ammonium tetrafluorogallate (I4/mcm); HSE06; calculated band gap 7.8 eV
FeMnBaAs2 (I-4m2); r2SCAN; magnitude of C_Q(As) 39.0 MHz; highest zero-field quadrupole resonance frequency of the As nuclei 21.5 MHz
ReB2-type MnB2 (P63/mmc); r2SCAN; maximum sphere-projected spin moment 0.60 Bohr magnetons [lab value: MnB2 (P6/mmm): ordered moment 2.6 μB (powder, for Mn, neutron diffraction)]
Cr2FeTlO8 (C2/m); r2SCAN+U; electron DOS mass m_de 6.7 m_0; conduction-band effective DOS at 300 K 4.3e+20 per cm³; ΔE to next CB (same spin) 0.08 eV; hole effective mass m_p* 3.7 m_0; m_dh* 11 m_0; N_V (300 K) 8.6e+20 per cm³